When WO3 in P-421m is calculated with WC, the average volume per atom is 14 Å³/atom. When WO3 (P21/c) is measured, the volume is 13.24 Å³/atom (diffraction).